Al$_{3}$Mo$_{4}$Y$_{2}$B$_{6}$ (space group R-3m, rhombohedral)
functional: r²SCAN+rVV10
volume: 13 Å³ per atom

GaGdLa$_{2}$O$_{6}$ (space group Cmc2$_{1}$, orthorhombic)
functional: r²SCAN
magnetic moment: 0.0 μB per atom

CdCa$_{2}$F$_{6}$ (space group Immm, orthorhombic)
functional: r²SCAN
hole self-trapping energy: 1.41 eV
depth of the self-trapped hole's level: 3.99 eV

Li–O pair defect (host: Al$_{4}$Ga$_{14}$In$_{18}$N$_{36}$, thickness: 10 nm)
functional: HSE06 configuration-coordinate curves
barrier to electron capture: 0.0638 eV

Si(O)–O–Si dimer capped with H$_{3}$CO on the left and Br on the right (+1% strain)
functional: VASP (PBE, initial state)
O 1s shift: -0.42 eV
Si 2p shift of the left atom: 0.72 eV
Si 2p shift of the right atom: 1.05 eV

delafossite CuLaO$_{2}$ (space group R-3m, rhombohedral)
functional: GGA-PBEsol
volume: 18 Å³ per atom
experimental value: volume = 18.10 Å³/atom (diffraction)

cation-initiated Al$_{3}$InAs$_{3}$Sb on AlGa$_{3}$Sb$_{4}$ under +0% strain
functional: GGA-PBEsol
size of the barrier's strain: 3.87 %

MgHo$_{2}$Se$_{4}$ spinel, calcium on the holmium site (CaHo)
functional: r²SCAN+rVV10, against HSE06's band edges
remark: 4f levels left out
defect's deepest level, from the nearer band edge: 0.28 eV
dopant acceptor level above the valence-band top: 0.28 eV

WSe$_{2}$ (dopant: Nb, doping density: 10^20.6/cm³, growth: 1100 °C at anion share 0.5)
functional: HSE06 defect energies in mass action
log10 of the holes per cm³: 20.60
log10 of the solubility per cm³: 21.03
supersaturation: -0.291 eV

SnO, doped with 10^17.5 cm⁻³ Li, grown at 400 °C with anion share 1
functional: VASP (PBEsol with hybrid band edges)
remark: an upper limit
log10 of the compensating charge per cm³: 12

AuLuSi (space group P-6m2, hexagonal), (10-11)-oriented surface
functional: r²SCAN+rVV10
surface energy: 1.8 J/m²

V$_{2}$RhInO$_{8}$ (space group Pmma, orthorhombic)
functional: r²SCAN
volume: 13 Å³ per atom

Ni$_{2}$ThTb$_{2}$ (space group C2/m, monoclinic)
functional: BEEF-vdW
density: 9.33 g/cm³
states at Fermi level: 1.16 per eV per atom

rock-salt CsBr (space group Fm-3m, cubic)
functional: r²SCAN
magnetic moment: 0.0 μB per atom

GaSb (dopant: Be, doping density: 10^19.72/cm³, growth: 700 °C at anion share 0.8)
functional: HSE (33% exact exchange) defect energies in mass action
remark: in holes, at the solubility limit
log10 of the doping limit per cm³: 20.20

β-Ta$_{2}$N, (10-11)-oriented surface
functional: r²SCAN
surface energy: 2.9 J/m²